- chalcopyrite MgSiN$_{2}$(110) surface (space group I-42d), 4.9 Å thin film: PBE E$_{surf}$ 2.0 J m⁻²
- trigonal BaSr$_{2}$HfTi$_{2}$O$_{9}$ (space group P-3m1): SevenNet-l3i5 (machine-learned potential) arithmetic mean of the Voigt and Reuss shear moduli 94.45 GPa, E$_{VRH}$ 237.2 GPa, C$_{11}$ 288.1 GPa, C$_{12}$ 101.3 GPa, C$_{13}$ 99.41 GPa, C$_{33}$ 280.3 GPa
- rhombohedral ordered ScIn$_{0.5}$Ga$_{0.5}$O$_{3}$ (space group R3): r2SCAN mean atomic volume 11 Å^3/atom
- hexagonal Y$_{4}$As$_{2}$S$_{3}$ (space group P-6m2): PBE formation energy -1.7 eV atom⁻¹
- orthorhombic Hf$_{2}$PbSi(100) surface (space group Pmn2$_{1}$), 4.0 Å thin film: PBEsol (remark: doubtful: it includes the strain energy of another functional's geometry) E$_{surf}$ 1.3 J m⁻²
- monoclinic Hf$_{2}$ZrS$_{6}$ (space group C2/m): PBE+D3(BJ) formation energy -1.7 eV atom⁻¹
- monoclinic Bi$_{2}$InSbTe$_{6}$ (space group Cm): PBE+D3(BJ) mean layer spacing 9.975 Å
- alpha-GeTe (space group R3m), (11-20) surface, 16.9 Å film: PBE E$_{surf}$ 0.3 J m⁻²
- hexagonal WN (space group P6$_{3}$/mmc), Nb$_\text{W}$ (site 2 of 2), 1 in every 16 substituted: PW91 (remark: doubtful: the average over energy may be far from the value at the Fermi level itself, and can even change the other way) mean density of states in a window of roughly ±0.4 eV centred on E$_{F}$ 0.342 states/eV per atom
- monoclinic TaMoSe$_{4}$ (space group Cm), 2D slab, 4 ML: PBE+D3(BJ) work function 5.4 eV
- trigonal MnFeNi (space group P3m1): revPBE mean density of states in a window of roughly ±0.4 eV centred on E$_{F}$ 1.376 states/eV per atom
- layered hexagonal AlN(11-20) surface (space group P6$_{3}$/mmc), 9.9 Å thin film: HSE06@PBE calculated min. direct gap 3.222 eV; vs experiment: AlN (F-43m): smallest direct gap = 5.93 eV (film, spectroscopic ellipsometry)
- tetragonal Nb$_{4}$C$_{5}$ (space group I4/m): PET-OMat-S (machine-learned potential) arithmetic mean of the Voigt and Reuss shear moduli 147.4 GPa, E$_{VRH}$ 365.6 GPa, C$_{11}$ 443.4 GPa, C$_{12}$ 101.3 GPa, C$_{13}$ 120.4 GPa, C$_{33}$ 554.6 GPa
- CdAlGaTe4 (space group I-4): RPBE+D3 formation energy -0.4 eV atom⁻¹
- BaSrTi2O6 (space group Pm): PBEsol a 3.923 Å, b-axis lattice constant 7.843 Å, cell length c 3.969 Å
- orthorhombic ordered Hf$_{0.5}$Ti$_{0.5}$Si$_{0.5}$Ge$_{0.5}$ (space group Pmmm): PBEsol a 3.746 Å, b-axis lattice constant 3.799 Å, cell length c 4.580 Å
- PdNb$_{2}$S$_{6}$, neutral Vac$_\text{Nb}$ in a sheet, supercell of 27 atoms: r2SCAN (remark: doubtful: the average over energy may be far from the value at the Fermi level itself, and can even change the other way) mean density of states in a window of roughly ±0.4 eV centred on E$_{F}$ 0.178 states/eV per atom
- TaNbO5 (space group Pmn21), (100) surface, 5.7 Å film: PBEsol (remark: doubtful: it includes the strain energy of another functional's geometry) E$_{surf}$ 0.8 J m⁻²
- AlB2-type TaB$_{2}$, neutral O$_\text{i}$, supercell of 24 atoms: r2SCAN mean density of states in a window of roughly ±0.4 eV centred on E$_{F}$ 0.266 states/eV per atom
- tetragonal ordered Hf$_{0.5}$Zr$_{0.5}$N (space group P4/mmm): SevenNet-0 (machine-learned potential) C$_{44}$ 73.30 GPa, Hill-averaged Poisson ratio 0.337, longitudinal wave speed c$_{L}$ in a polycrystal 6.241 km s⁻¹, isotropic aggregate V$_{S}$ 3.093 km s⁻¹, elastic Debye temperature θ$_{D}$ 451.5 K
- monoclinic ordered CuAl$_{0.5}$In$_{0.5}$W$_{2}$O$_{8}$ (space group C2): PET-MAD-S 1.6 (machine-learned potential) mean atomic volume 11 Å^3/atom
- monoclinic ordered Cd$_{0.25}$Zn$_{0.75}$S$_{0.5}$Se$_{0.5}$ (space group Cm), Cu$_\text{Zn}$ (next to 4 Se), biaxially strained by +2.4% in the ordered crystal's own (11-20) plane, 1 out of 12: HSE06 (remark: doubtful) total magnetic moment per cell 0.500 Bohr magnetons, largest local magnetic moment (spin contribution) 0.164 Bohr magnetons
- cubic Cr$_{3}$Ga (space group Pm-3n), vanadium dopant on a Cr site, 1 in every 24 substituted: PBEsol a 4.542 Å, ⟨d$_{NN}$⟩ (dopant site, 14-fold coordination) 2.648 Å, ΔV/V (per-atom volumes) 0.458 %
- norsethite BaMgC$_{2}$O$_{6}$(11-20) surface (space group R-3m), 7.5 Å thin film: r2SCAN ionisation energy 6.8 eV
- L11 CoPt(11-20) surface, 8.0 Å thin film: MEAM (force field) E$_{surf}$ 2.3 J m⁻²
- HfTiZr2O8 (space group C222): r2SCAN mean atomic volume 14 Å^3/atom
- triclinic RuP$_{4}$: HSE06 calculated max. energy gap near E$_{F}$ 1.924 eV, calculated occupied-unoccupied gap 1.924 eV; vs experiment: band gap = 0.64 eV (h, triclinic, powder, 400 to 550 K, thermal gap, twice the resistivity activation energy, resistivity vs temperature)
- wurtzite MgS(10-10) surface, 3.5 Å thin film: LDA calculated min. direct gap 3.634 eV
- Li2PdAl (space group F-43m), neutral Li-on-Pd antisite, 32-atom cell: WC (remark: doubtful) mean density of states in a window of roughly ±0.4 eV centred on E$_{F}$ 0.364 states/eV per atom
- orthorhombic CoAgSiGe (space group Pmc2$_{1}$): PBEsol mean density of states in a window of roughly ±0.4 eV centred on E$_{F}$ 0.426 states/eV per atom
- orthorhombic ordered Ba$_{0.5}$Sr$_{0.5}$Hf$_{0.5}$Ti$_{0.5}$O$_{3}$ (space group Pmm2): PBEsol bulk modulus K 152 GPa
- ordered AlSe$_{0.5}$S$_{0.5}$, Bi$_\text{S}$ in a sheet, 1 in every 8 substituted: HSE06@PBE calculated max. energy gap near E$_{F}$ 1.248 eV, calculated occupied-unoccupied gap 0.929 eV, total magnetic moment per cell 1 Bohr magnetons, largest local magnetic moment (spin contribution) 0.191 Bohr magnetons